Simulation summary

According to r²SCAN, Sr2ZnO3 (space group Pnma) has a pressure coefficient dω/dp of the highest optical phonon of 5.0 cm-1/GPa, a Grüneisen constant of the highest-frequency vibration of 0.90, a lowest mode Grüneisen parameter γi, excluding modes below 50 cm-1 of 0.41 and a bulk modulus of 96 GPa. At the r2SCAN+U level, Sr2CoMoO6 (space group C2/m) shows a pressure coefficient dω/dp of the highest optical phonon of 5.2 cm-1/GPa, a Grüneisen constant of the highest-frequency vibration of 0.96, a lowest mode Grüneisen parameter γi, excluding modes below 50 cm-1 of 0.32 and a bulk modulus of 148 GPa. According to r²SCAN, K7Ta(SO4)6 (space group R-3) has a pressure coefficient dω/dp of the highest optical phonon of 8.7 cm-1/GPa, a Grüneisen constant of the highest-frequency vibration of 0.19, a lowest mode Grüneisen parameter γi, excluding modes below 50 cm-1 of -0.8 and a bulk modulus of 27 GPa. At the r2SCAN+rVV10 level, CdBe4Te5 (space group I-4m2) shows a pressure coefficient dω/dp of the highest optical phonon of 9.6 cm-1/GPa, a Grüneisen constant of the highest-frequency vibration of 1.04, a lowest mode Grüneisen parameter γi, excluding modes below 50 cm-1 of 0.0 and a bulk modulus of 57 GPa. At the r2SCAN+U level, Co2O(PO4) (space group I4_1/amd) shows a pressure coefficient dω/dp of the highest optical phonon of 6.2 cm-1/GPa, a Grüneisen constant of the highest-frequency vibration of 0.95 and a bulk modulus of 160 GPa. At the r²SCAN level, Lu2Sn2O7 (space group Fd-3m) shows a pressure coefficient dω/dp of the highest optical phonon of 5.0 cm-1/GPa, a Grüneisen constant of the highest-frequency vibration of 1.25, a lowest mode Grüneisen parameter γi, excluding modes below 50 cm-1 of 0.82 and a bulk modulus of 193 GPa. According to r2SCAN+rVV10, AgIn3P2Te2 (space group P-4m2) has a pressure coefficient dω/dp of the highest optical phonon of 6.2 cm-1/GPa, a Grüneisen constant of the highest-frequency vibration of 1.13, a lowest mode Grüneisen parameter γi, excluding modes below 50 cm-1 of -0.8 and a bulk modulus of 56 GPa. According to r²SCAN, Mg3BN3 (space group P4/mmm) has a pressure coefficient dω/dp of the highest optical phonon of 5.9 cm-1/GPa, a Grüneisen constant of the highest-frequency vibration of 0.41, a lowest mode Grüneisen parameter γi, excluding modes below 50 cm-1 of -0.2 and a bulk modulus of 124 GPa. At the r2SCAN+rVV10 level, BiSbO3 (space group Pnnm) shows a pressure coefficient dω/dp of the highest optical phonon of 5.5 cm-1/GPa, a Grüneisen constant of the highest-frequency vibration of 0.21, a lowest mode Grüneisen parameter γi, excluding modes below 50 cm-1 of -0.3 and a bulk modulus of 31 GPa. At the r²SCAN level, ZrNi4Zn (space group F-43m) shows a pressure coefficient dω/dp of the highest optical phonon of 4.2 cm-1/GPa, a Grüneisen constant of the highest-frequency vibration of 2.03, a lowest mode Grüneisen parameter γi, excluding modes below 50 cm-1 of 0.6 and a bulk modulus of 187 GPa. According to r²SCAN, Mg6Ni16As7 (space group Fm-3m) has a pressure coefficient dω/dp of the highest optical phonon of 4.7 cm-1/GPa, a Grüneisen constant of the highest-frequency vibration of 2.30, a lowest mode Grüneisen parameter γi, excluding modes below 50 cm-1 of 1.33 and a bulk modulus of 150 GPa. According to r²SCAN, YNi3AuB (space group P6/mmm) has a pressure coefficient dω/dp of the highest optical phonon of 5.1 cm-1/GPa, a Grüneisen constant of the highest-frequency vibration of 1.30, a lowest mode Grüneisen parameter γi, excluding modes below 50 cm-1 of 0.3 and a bulk modulus of 163 GPa. According to r²SCAN, TaW7 (space group Im-3m) has a pressure coefficient dω/dp of the highest optical phonon of 1.4 cm-1/GPa, a Grüneisen constant of the highest-frequency vibration of 1.93, a lowest mode Grüneisen parameter γi, excluding modes below 50 cm-1 of 0.9 and a bulk modulus of 310 GPa. According to r²SCAN, Ag3F4 (space group P6_3/m) has a pressure coefficient dω/dp of the highest optical phonon of 7.9 cm-1/GPa, a Grüneisen constant of the highest-frequency vibration of 1.64, a lowest mode Grüneisen parameter γi, excluding modes below 50 cm-1 of -2.3 and a bulk modulus of 66 GPa. According to r²SCAN, AgPS (space group Pnma) has a pressure coefficient dω/dp of the highest optical phonon of 5.9 cm-1/GPa, a Grüneisen constant of the highest-frequency vibration of 0.67, a lowest mode Grüneisen parameter γi, excluding modes below 50 cm-1 of -3.7 and a bulk modulus of 59 GPa. According to r2SCAN+rVV10, K4BaV2S8 (space group Ibam) has a pressure coefficient dω/dp of the highest optical phonon of 6.4 cm-1/GPa, a Grüneisen constant of the highest-frequency vibration of 0.31, a lowest mode Grüneisen parameter γi, excluding modes below 50 cm-1 of 0.28 and a bulk modulus of 25 GPa. At the r²SCAN level, rock-salt LuS shows a pressure coefficient dω/dp of the highest optical phonon of 4.8 cm-1/GPa, a Grüneisen constant of the highest-frequency vibration of 1.90, a lowest mode Grüneisen parameter γi, excluding modes below 50 cm-1 of 1.9 and a bulk modulus of 111 GPa. According to r²SCAN, MnCo2Ga3 (space group P4/mmm) has a pressure coefficient dω/dp of the highest optical phonon of 3.2 cm-1/GPa, a Grüneisen constant of the highest-frequency vibration of 1.66, a lowest mode Grüneisen parameter γi, excluding modes below 50 cm-1 of 1.52 and a bulk modulus of 128 GPa. At the r²SCAN level, CoNi3Si8 (space group Pm-3m) shows a pressure coefficient dω/dp of the highest optical phonon of 4.2 cm-1/GPa, a Grüneisen constant of the highest-frequency vibration of 1.68, a lowest mode Grüneisen parameter γi, excluding modes below 50 cm-1 of 1.43 and a bulk modulus of 177 GPa. At the r²SCAN level, Ta4Ni2C (space group Fd-3m) shows a pressure coefficient dω/dp of the highest optical phonon of 3.6 cm-1/GPa, a Grüneisen constant of the highest-frequency vibration of 1.26, a lowest mode Grüneisen parameter γi, excluding modes below 50 cm-1 of -2.1 and a bulk modulus of 245 GPa. At the r²SCAN level, ScRuSi (space group P-62m) shows a pressure coefficient dω/dp of the highest optical phonon of 3.9 cm-1/GPa, a Grüneisen constant of the highest-frequency vibration of 1.46, a lowest mode Grüneisen parameter γi, excluding modes below 50 cm-1 of 1.07 and a bulk modulus of 168 GPa. At the r²SCAN level, LaAu2Si2 (space group I4/mmm) shows a pressure coefficient dω/dp of the highest optical phonon of 6.8 cm-1/GPa, a Grüneisen constant of the highest-frequency vibration of 1.91, a lowest mode Grüneisen parameter γi, excluding modes below 50 cm-1 of 1.82 and a bulk modulus of 117 GPa. At the r²SCAN level, Cu3Ag (space group P4/nmm) shows a pressure coefficient dω/dp of the highest optical phonon of 3.5 cm-1/GPa, a Grüneisen constant of the highest-frequency vibration of 1.98, a lowest mode Grüneisen parameter γi, excluding modes below 50 cm-1 of 1.94 and a bulk modulus of 140 GPa. According to r2SCAN+U, hexagonal SrNiO3 has a pressure coefficient dω/dp of the highest optical phonon of 5.1 cm-1/GPa, a Grüneisen constant of the highest-frequency vibration of 0.80, a lowest mode Grüneisen parameter γi, excluding modes below 50 cm-1 of 0.11 and a bulk modulus of 106 GPa. According to r²SCAN, Fe2AlB2 (space group Cmmm) has a pressure coefficient dω/dp of the highest optical phonon of 4.0 cm-1/GPa, a Grüneisen constant of the highest-frequency vibration of 1.01, a lowest mode Grüneisen parameter γi, excluding modes below 50 cm-1 of 0.95 and a bulk modulus of 229 GPa. Experiment gives it a bulk modulus of 162.4 GPa (298 K, mechanical resonance). According to r²SCAN, Sc6IrO12 (space group R-3) has a pressure coefficient dω/dp of the highest optical phonon of 4.7 cm-1/GPa, a Grüneisen constant of the highest-frequency vibration of 1.10, a lowest mode Grüneisen parameter γi, excluding modes below 50 cm-1 of 0.78 and a bulk modulus of 178 GPa. According to r²SCAN, Ag2AlBS4 (space group I-4) has a pressure coefficient dω/dp of the highest optical phonon of 9.5 cm-1/GPa, a Grüneisen constant of the highest-frequency vibration of 1.31, a lowest mode Grüneisen parameter γi, excluding modes below 50 cm-1 of 0.72 and a bulk modulus of 83 GPa. According to r²SCAN, omega-Ti has a pressure coefficient dω/dp of the highest optical phonon of 2.7 cm-1/GPa, a Grüneisen constant of the highest-frequency vibration of 1.18, a lowest mode Grüneisen parameter γi, excluding modes below 50 cm-1 of 1.04 and a bulk modulus of 103 GPa. Experiment gives Ti (P6/mmm) a bulk modulus of 111 GPa (polycrystal, resonant ultrasound). At the r²SCAN level, LaPd2Ge2 (space group I4/mmm) shows a pressure coefficient dω/dp of the highest optical phonon of 5.5 cm-1/GPa, a Grüneisen constant of the highest-frequency vibration of 2.84, a lowest mode Grüneisen parameter γi, excluding modes below 50 cm-1 of 1.8 and a bulk modulus of 113 GPa. According to r²SCAN, LaMgSn2 (space group I-42m) has a pressure coefficient dω/dp of the highest optical phonon of 6.9 cm-1/GPa, a Grüneisen constant of the highest-frequency vibration of 1.91, a lowest mode Grüneisen parameter γi, excluding modes below 50 cm-1 of 0.4 and a bulk modulus of 57 GPa. At the r²SCAN level, monoclinic SiP2O7 (space group P2_1/c) shows a pressure coefficient dω/dp of the highest optical phonon of 1.8 cm-1/GPa, a Grüneisen constant of the highest-frequency vibration of 0.10, a lowest mode Grüneisen parameter γi, excluding modes below 50 cm-1 of 0.04 and a bulk modulus of 69 GPa. At the r²SCAN level, tetragonal YNbO4 (space group I4_1/a) shows a pressure coefficient dω/dp of the highest optical phonon of 1.9 cm-1/GPa, a Grüneisen constant of the highest-frequency vibration of 0.32, a lowest mode Grüneisen parameter γi, excluding modes below 50 cm-1 of -1.9 and a bulk modulus of 139 GPa.